Benchmark for Ce2CuGe6 (Amm2)

### Volume
| source | value | notes |
|---|---|---|
| r²SCAN | 20.72 Å³/atom | calculated |
| experiment | 20.56 Å³/atom | diffraction |